r2SCAN meta-GGA predicts that ZrIrBi (F-43m) has an electronic part of the relative permittivity at the r²SCAN level of 18.33.

r²SCAN, for the best-conducting or the mean polarisation predicts that LuRh₃ (Pm-3m) has a lowest plasmon energy (best-conducting or mean polarization) of 3.18 eV.

r2SCAN meta-GGA predicts that cobalt diphosphide (P2₁/c) has an ion-clamped dielectric constant of 21.14, a lowest optical phonon frequency of 167 cm⁻¹, a highest optical phonon frequency for q → 0 including the nonanalytic term of 495 cm⁻¹, a maximum principal refractive index n_max of 4.73 and an average transverse effective charge of cobalt of -5.11 e.

Boltzmann equation in r²SCAN gives AgCu₂PSe₄ (Pmn2₁) (temperature: 300) a directionally averaged lattice contribution to the thermal conductivity at 300 K (DFT, r2SCAN) of 0.74 W m-1 K-1.

phonons alone in r²SCAN, at 300 K predicts that Mg2HgIn (P4/mmm) has an electron λ_mfp (300 K, r2SCAN) of 14.1 nm.

HSE06 hybrid DFT gives NaInBr₂ (R-3m) a calculated minimum direct energy gap of 3.29 eV.

DFT (PBEsol) predicts that Mg₆RhCd₂ (P-62m) has a smallest principal value of the phonon-limited resistivity tensor at 300 K of 9.14 micro-ohm cm, a resistivity anisotropy ρ_max/ρ_min of 1.42, a ρ_ph(77 K) from Ziman's resistivity formula of 1.83 micro-ohm cm, a phonon-limited TCR at 300 K of 0.36 % per K, a Drude relaxation time at 300 K of 14.5 fs and a ħω_p (PBEsol) of 5.76 eV.

r2SCAN meta-GGA predicts that YAlSi (P6₃/mmc) has a V/N of 20.1 Å³ per atom. In the lab, YAlSi (Cmcm) shows a volume of 19.57 Å³/atom (diffraction).